First-principles data

Compound & Symmetry & Case & observed & Functional & Remark & Result \\
\hline
rhombohedral Lu4Ba3O9 & R32, no. 155 & ε_biax = +2% in the (0001) plane & - & DFT-PBEsol & - & average in-plane stress (σ_xx + σ_yy)/2 (tensile > 0) 4.966 GPa \\
orthorhombic Cd2MgSe2Te & Imm2, no. 44 & - & - & r2SCAN+rVV10 & - & theoretical bandgap energy 1.5 eV \\
rhombohedral VB2 & R-3m, no. 166 & - & VB2 (hexagonal, P6/mmm): formation enthalpy = -203.9 kJ/mol & DFT-PBEsol & - & E_f -0.3 eV/atom \\
β-cristobalite-type GeO2 & I-42d & +2% biaxial strain in the (001) plane & unstrained GeO2 (quartz, P3121): refractive index = 1.735 & G0W0+BSE & - & E_B of the lowest-lying direct exciton 1.155 eV; excitation energy of the lowest-lying bright excitonic state 5.915 eV; refractive index at λ = 589 nm from the Bethe–Salpeter equation 1.661 \\
orthorhombic Cd2Mg2Cs4As3P & Fmm2, no. 42 & - & - & DFT-PBEsol & - & unit-cell parameter a 9.108 Å; unit-cell edge length b 9.110 Å; c 17.23 Å; crystal density 4.928 g/cm^3; mean nearest-neighbour distance 2.989 Å \\
hexagonal WO3 & P6/mmm, no. 191 & - & WO3 (P21/c): formation enthalpy = -842.9 kJ/mol & SOGGA & - & E_f -2.1 eV/atom \\
rhombohedral Zn5Fe & R32, no. 155 & - & - & DFT-PBEsol & not the ground state & net magnetic moment μ 0.2 μB/atom \\
trigonal Al8P4As3Sb & P3m1, no. 156 & -0.75% strain applied along the [11-20] axis & - & DFT-PBEsol & without LO-TO splitting & maximum zone-center phonon frequency (no LO-TO splitting) 456 cm-1 \\
monoclinic MgCaSrS3 & C2/c, no. 15 & - & - & CAM-B3LYP & - & B_0 60 GPa \\
Ag2CdI4 & I-42m & - & - & DFT-HSE06 & without LO-TO splitting & maximum zone-center phonon frequency (no LO-TO splitting) 139 cm-1 \\
orthorhombic GeSe & Pmmn, no. 59 & - & GeSe (Pnma): volume = 22.57 Å³/atom (diffraction) & rVV10 & - & V/N 24 Å³/atom \\
Ba2ZnIn & Fm-3m & - & - & DFT-PBEsol & - & lowest ω_opt(Γ) (< 0 if imaginary) 59.43 cm-1 \\
monoclinic ScSbSe3 & P21/m, no. 11 & - & - & DFT-r2SCAN & - & average electron effective mass 0.57 m_0 \\
NiIn2 & I4/mcm & - & - & DFT-PBEsol & - & B_0 91 GPa \\
tetragonal RuAsO4 & I41md, no. 109 & - & - & DFT-PBEsol & - & B_0 205 GPa \\
monoclinic InRbCs2F4 & P2/m, no. 10 & - & - & DFT-r2SCAN & doubtful & m_h* (harmonic average over directions) 1.697 m_0 \\